First-principles data

[HSE06] Ta-Pt-Pd compound Ta2PtPd4 (space group C2/m), (100)-oriented surface, 8.9-Å-thick slab: density of states within about 0.2 eV of the Fermi level = 0.461 states/eV per atom
[HSE06] Pt-Zn-Ga compound Pt5Zn4Ga (space group P4/mmm), (110)-oriented surface, 8.0-Å-thick slab: calculated band gap = 0.00 eV
[HSE06] ordered Sn0.25Ge0.75Te (space group Pm), neutral Te_Ge (site 2 of 3), 32-atom supercell, elemental reference states (remark: doubtful: it includes the strain energy of another functional's geometry): formation energy = 1.31 eV
[LDA] Ga2Al2P3As (space group C2), neutral P_As, simulation box of 32 atoms: calculated widest gap near the Fermi level = 1.327 eV, calculated gap between filled and empty levels = 1.327 eV
[PBEsol] CrMnIrSi (space group F-43m), (110) surface, 8.2 Å film (remark: doubtful): work function = 4.83 eV
[r2SCAN] Pt-Ni-Al compound PtNi5Al6 (space group P4/mmm), neutral V_Al (site 2 of 3), 48-atom supercell, elemental reference states: formation energy = 1.87 eV
[GAM] Sr-Zn compound SrZn2 (space group P63/mmc), (11-20)-oriented surface, 8.7-Å-thick slab (remark: doubtful: it includes the strain energy of another functional's geometry): surface energy = 0.77 J/m2
[rev-vdW-DF2] CdZn4SeTe4 (space group Imm2), (100)-oriented surface, 8.6-Å-thick slab (remark: doubtful: it includes the strain energy of another functional's geometry): surface energy = 0.37 J/m2
[r2SCAN] M'-YTaO4 (space group P2/c): lattice constant a = 5.121 Å, lattice constant b = 5.466 Å, lattice constant c = 5.311 Å, density = 7.506 g/cm³, mean distance to the nearest neighbour = 1.979 Å, β of the conventional cell = 96.45 ° [experiment: a = 5.109, c = 5.296 Å (powder, synchrotron X-ray diffraction, on the paper's own axes); YTaO4 (M' monoclinic, P2/c): density 7.55 g/cm³ (lightly doped phosphor)]
[PBEsol] Ag6InAl (space group R-3): bulk modulus = 98 GPa
[HSE06] zirconium tantalum tungsten carbide (Zr3TaWC5) (space group R3m), vanadium on the zirconium site (site 3 of 3), 1 in every 12 substituted: density of states within about 0.4 eV of the Fermi level = 0.172 states/eV per atom
[optB86b-vdW] SrPtPoO6 (space group P312): calculated smallest direct gap = 1.534 eV